Computed values

Crystal; Symmetry; System; Functional; Remark; Result; experiment
Hf5NbPd4Al6; Amm2; -; r²SCAN+SOC; doubtful: it includes the strain energy of another functional's geometry; formation energy -0.5 eV/atom; -
Cu3Si2; R-3m; neutral silicon-on-copper antisite (Si_Cu) (next to 6 Cu and 6 Si), Si-rich limit, 35-atom supercell; PET-MAD-S 1.6 (machine-learned potential); -; formation energy 1.6 eV; -
Pb2RuBiO6(001) surface; P2_1/c; 8.3 Å slab; r²SCAN; not the ground state; largest spin moment on one atom 1.499 μB; -
Ca2Pd3Bi; R-3m; strontium replacing calcium (Sr_Ca), 12.5% Sr substitution; PBEsol; -; density of states within about 0.4 eV of the Fermi level 0.463 states/eV per atom; -
Ge; P4_32_12; substitutional beryllium atom (Be_Ge) (site 2 of 2), substituted fraction x = 1/24; optB86b-vdW; doubtful: it includes the strain energy of another functional's geometry; substitution energy 1.4 eV; -
Nb8Ir; Fmmm; neutral iridium-site vacancy (V_Ir), Nb-rich limit, 36-atom supercell; r²SCAN+D3(BJ)-ATM; -; formation energy 3.4 eV; -
Cs2CuBrCl6(100) surface; I4/mmm; 11.2 Å slab; LDA; -; ionization energy 6.6 eV; -
Co4SiGe3; Cm; -; PET-OMat-S (machine-learned potential); -; formation energy -0.3 eV/atom; -
CaIr2B2; Fddd; (010) surface, 6.9 Å film; HSE06; -; computed band gap 0.0 eV; -
BaSrW2O8; I-4m2; -; PBEsol; -; volume 18 Å³/atom; -
YCuO3; Pnma; neutral oxygen-site vacancy (V_O) (next to 1 Cu), 40-atom supercell; r²SCAN; -; "net spin moment of the cell 2 μB; largest spin moment on one atom 0.478 μB"; -
Ag2Zn2Sn(100) surface; P4/mbm; 11.8 Å slab; HSE06; doubtful; density of states within about 0.2 eV of the Fermi level 0.271 states/eV per atom; -
CoNiSi2; Pmc2_1; -; r²SCAN; -; formation energy -0.5 eV/atom; -
Ti2Ta; P6/mmm; (10-11) surface, 11.3 Å film; PBEsol; -; computed band gap 0.0 eV; -
ZrFe6P4; P-6m2; neutral iron-site vacancy (V_Fe) (12-fold site), 33-atom supercell; r²SCAN-L; -; density of states within about 0.4 eV of the Fermi level 0.748 states/eV per atom; -
CsTl4I5(100) surface; Immm; 9.9 Å slab; LDA; doubtful: it includes the strain energy of another functional's geometry; surface energy 0.2 J/m2; -
Mg3Ni2In2(0001) surface; R-3m; 13.9 Å slab; r²SCAN; -; computed band gap 0.0 eV; -
In2SeS(100) surface; P2/m; 18.5 Å slab; HSE06; -; computed band gap 0.0 eV; -
Ti2PBi(11-20) surface; P6_3/mmc; 7.3 Å slab; vdW-DF2; doubtful: it includes the strain energy of another functional's geometry; surface energy 1.1 J/m2; -
TaIr; Pmma; lead replacing iridium (Pb_Ir) (site 2 of 2), substituted fraction x = 1/12; HSE06; -; density of states within about 0.4 eV of the Fermi level 0.586 states/eV per atom; -
SrRuFeGe2; I-4m2; -; LDA; -; "density of states within about 0.4 eV of the Fermi level 0.802 states/eV per atom; spin polarisation near the Fermi level -49.14 %; largest spin moment on one atom 2.030 μB"; -
Ga4N3P; Pmn2_1; neutral lithium in an interstitial position (Li_i), 32-atom supercell; r²SCAN; -; largest shift of a host atom 0.166 Å; -
GdSi; -; (010) slab, around 8 angstroms thick, outermost gadolinium swapped out for lanthanum; HSE06; -; "density of states within about 0.2 eV of the Fermi level 0.399 states/eV per atom; spin polarisation near the Fermi level 0.26 %; largest spin moment on one atom 7.334 μB"; -
RuCo3; P-6m2; -; r²SCAN; -; "density of states within about 0.2 eV of the Fermi level 0.951 states/eV per atom; mean Fermi velocity 3.288 10⁵ m/s; spin polarisation near the Fermi level -24.75 %; largest spin moment on one atom 1.861 μB"; -
Sb2SeTe2; P-1; sulfur replacing selenium (S_Se) (3-fold site), substituted fraction x = 1/6; HSE06+D3(BJ); -; "computed widest gap near the Fermi level 0.247 eV; computed gap between filled and empty levels 0.247 eV"; undoped Sb2SeTe2 (alloy, R-3m): band gap = 0.24 eV (300 K, infrared transmission)
Sr4CaO5; I4/m; -; MACE-MPA-0+D3(BJ) (machine-learned potential); -; bulk modulus 93 GPa; -
In3AsSb2; P3m1; neutral Sb vacancy (site 4 of 4), 36-atom cell, from the pure elements; r²SCAN; doubtful; formation energy 2.6 eV; -
Ca2Pd6As3; P-62m; -; r²SCAN+SOC; -; computed band gap 0.0 eV; -
CdHgSTe; R3m; neutral Te vacancy (next to 3 Cd and 1 Hg), 32-atom cell, from the pure elements; r²SCAN; -; formation energy 1.4 eV; -
CaMoSiO5; C2/c; -; MS0; -; "computed widest gap near the Fermi level 1.945 eV; computed gap between filled and empty levels 0.273 eV"; -
Fe4CoPdNi2; I4mm; -; LDA; -; net magnetic moment 1.7 μB/atom; -
KMgSbBr2Cl4; C2; -; r²SCAN; doubtful; mean electron effective mass 1.31 m_e; -